Measurements on PtSi (Pnma) find a volume of 14.95 Å³/atom (diffraction). DFT-PBEsol gives orthorhombic PtSi a V/N of 14.9 A^3/atom.
DFT (r2SCAN) predicts that a (111) slab of vacancy-ordered double perovskite Cs2MoCl6 (12.2 Å thick film) has a VBM depth below vacuum of 5.49 eV.
DFT-PBEsol predicts that a (100) slab of YPd2Sb2 in P4/nmm (4.5 Å thick film) (remark: doubtful: it includes the strain energy of another functional's geometry) has a surface energy γ of 0.67 J/m².
DFT-PBE predicts that a neutral W-site vacancy in HfWO5 in Pmma (28 atoms/cell) has a cell spin magnetic moment of 6.002 Bohr magnetons and a largest on-site spin moment of 0.907 Bohr magnetons.
r2SCAN+rVV10 predicts that the (001) surface of rutile SnO2 in P42/mnm (6.5 Å film) (remark: doubtful: it includes the strain energy of another functional's geometry) has a surface energy γ of 2.26 J/m².
DFT (LDA) gives a neutral vanadium-site vacancy in C15 TaV2 (24-atom host supercell, Ta-rich regime) (remark: doubtful: it includes the strain energy of another functional's geometry) an E_f of 2.89 eV.
PET-OMAD-S (machine-learned potential) predicts that a (010) slab of TaW in Cmmm (9.2 Å thick film) has a surface energy γ of 2.96 J/m².
DFT (r2SCAN) predicts that a (0001) slab of D019 Zr3Al (5.0 Å thick film) has a work function Φ of 4.08 eV.
PBE+D3(BJ) gives an ultrathin sheet of HfZrSe2Te2 in Pm (1 monolayer) (remark: doubtful: the k-mesh, or the interpolation on it, may be too coarse) an average DOS within approximately ±0.2 eV of the Fermi level of 0.200 states/eV per atom.
As measured, MgS (Fm-3m) has a volume of 17.61 Å³/atom (diffraction). DFT-PBEsol gives wurtzite MgS in P63mc a V/N of 22.5 A^3/atom.
DFT-PBE gives a Si substitutional on Al (site 3 of 3) in GaAl3As4 in P2/m (site fraction 1/12) an average DOS within approximately ±0.4 eV of the Fermi level of 0.324 states/eV per atom.
DFT (LDA) gives a (001) slab of NaAsF6 in Fm-3m (8.1 Å thick film) a conduction band minimum below the vacuum level of 5.05 eV.
EAM (force field) predicts that CoCu in C2/m has a softest optical mode frequency at q = 0 (negative if unstable) of 121.9 cm^-1.
DFT (LDA) gives Bi2S2BrCl in Pmn21 (remark: doubtful: it includes the strain energy of another functional's geometry) an E_form of -0.78 eV atom⁻¹.
HSEsol gives the (10-10) surface of CaMgS2 in R-3m (6.7 Å film) a VBM depth below vacuum of 5.72 eV.
DFT-PBEsol gives an ultrathin sheet of Hf3S3TeSe2 a VBM depth below vacuum of 5.44 eV.
DFT-PBEsol gives K2WBr6 in Fm-3m a theoretical E_gap of 0.00 eV.
SevenNet-l3i5 (machine-learned potential) predicts that a (10-10) slab of ScInAl2O6 in P-3m1 (8.4 Å thick film) has a surface energy γ of 0.98 J/m².
PBE+D3(BJ) gives an ultrathin sheet of AgP2BiSe6 in R-3 (3 layers thick) (remark: doubtful) a VBM depth below vacuum of 5.56 eV.
DFT-PBEsol gives a Ba substitutional on Na (11-fold site) in Na5Cd2As3 in I4/mmm (10% Ba-doped) an average DOS within approximately ±0.4 eV of the Fermi level of 0.170 states/eV per atom.
DFT-PBE gives a (100) slab of Rh3Ni2 in C2/m (3.8 Å thick film) an average nearest-neighbor distance of 2.519 angstrom, a film thickness (nucleus to nucleus) of 2.763 angstrom and a minimum distance between any two atoms of 2.500 angstrom.
In the lab, In2Ge2O7 (C2/m) shows a band gap of 4.43 eV. PBEsol+D3(BJ) predicts that thortveitite-type In2Ge2O7 in C2/m has a theoretical E_gap of 2.24 eV.
When SrHCl (P4/nmm) is measured, the volume is 19.55 Å³/atom (diffraction). DFT-PBE gives SrHCl in P4/nmm a V/N of 20.0 A^3/atom.
DFT-PBE predicts that a (101) slab of TlSe-type TlInSe2 (5.2 Å thick film) has a VBM depth below vacuum of 4.65 eV.
PBE+D3 predicts that a neutral C-site vacancy (site 2 of 5) in PbSi4C5 in R3m (pure-element reservoirs, 30-atom supercell) (remark: doubtful: it includes the strain energy of another functional's geometry) has an E_f of 2.71 eV.
DFT-PBEsol predicts that a (110) slab of LaSb2 in Cmce (9.0 Å thick film) (remark: doubtful: it includes the strain energy of another functional's geometry) has a surface energy γ of 0.94 J/m².
In the lab, Rh (fcc, Fm-3m) shows a work function of 4.9 eV. r2SCAN+rVV10 gives a (311) slab of Rh (6.8 Å thick film) a work function Φ of 4.77 eV.
DFT-PBEsol predicts that Zn3CdTe4 in P-43m has a max. Γ phonon freq. (computed cell) of 178.5 cm^-1 and an enthalpy of mixing ΔH_mix from the F-43m end members ZnTe and CdTe of 9.350 meV per atom.
DFT-PBEsol gives Hf2SiGeO8 in Immm a hole effective mass (harmonic mean over directions) of 1.613 mₑ and an enthalpy of mixing ΔH_mix from the Cmmm end members HfSiO4 and HfGeO4 of 0.127 meV per atom.
LDA+U gives a (100) slab of ZrTiO4 in I-4m2 (7.8 Å thick film) a conduction band minimum below the vacuum level of 3.74 eV.
DFT-PBEsol gives a neutral Ge-site vacancy in GeSi2N4 in Imma (28 atoms/cell) (remark: doubtful: the moment doesn't fit the electron count, so bands are partly filled on this k-mesh) a theoretical largest gap near E_F of 1.324 eV and a theoretical energy of the lowest unoccupied state relative to the highest occupied state of 0.000 eV.
DFT-PBE gives PtPdTe2Se2 in Pm an a-axis length of 5.086 angstrom, a b lattice parameter of 3.956 angstrom and a length of lattice vector c of 6.864 angstrom.